DFT results

compound, symmetry, case, experiment, functional, result
ZnSiSb2, "I-42d, tetragonal", -, -, r²SCAN with spin-orbit coupling, split-off energy of the valence edge in r2SCAN 0.618 eV; spin splitting at the valence edge in r2SCAN 5 meV; Rashba coefficient of the valence edge in r2SCAN 0.33 eV Å; share of the valence edge's spins on one axis in r2SCAN 50 %; overall share of the valence edge's spins on one axis in r2SCAN 50 %
Ag2ZnHfTe4, P-42m, -, -, r²SCAN+rVV10, volume 31.4 Å³ per atom
gamma-TiFeH2, "Cmmm, orthorhombic", -, TiFeH2 (P2/m): volume = 7.78 Å³/atom (diffraction), r2SCAN, volume 7.7 Å³ per atom
perovskite SrHfS3, Pnma, -, -, r2SCAN, formation energy -2.09 eV per atom
CsCuWS4, "I-4, tetragonal", -, -, r²SCAN+rVV10, energy given off on taking up O2 4.53 eV per molecule; mass that the first step takes up as O2 5.7 %
chalcopyrite AgAlSe2, -, -, -, r²SCAN+rVV10, formation energy -0.71 eV per atom
Sc3Mn2Co4Sb5, "P-4, tetragonal", -, -, "a learned potential, on a structure that the potential relaxed and DFT didn't", "volume by a learned potential, on a structure that it relaxed and DFT didn't 18.96 Å³ per atom; formation energy by a learned potential, on a structure that it relaxed and DFT didn't -0.510 eV per atom; energy above rivals by a learned potential, on a structure that it relaxed and DFT didn't 57 meV per atom"
ZrCrP, "P-62m, hexagonal", -, -, r2SCAN, magnetic moment 0.74 μB per atom
Sc2Hf2Os2Cu, "I4mm, tetragonal", -, -, r2SCAN, magnetic moment 0.00 μB per atom
ZrCo4P2, "P42/mnm, tetragonal", NSP calculation, -, r2SCAN, shear modulus 106 GPa; Young's modulus 277 GPa
B1 CaTe, -, -, "density = 4.33 g/cm³ (B1), cohesive energy = 662 kJ/mol, or 3.43 eV per atom (heats of formation)", r²SCAN+rVV10, density 4.35 g/cm³; energy above competing phases -998 meV/atom; cohesive energy 4.29 eV/atom
NaLiSb2O6, C2/m, -, -, HSE06, formation energy -1.63 eV per atom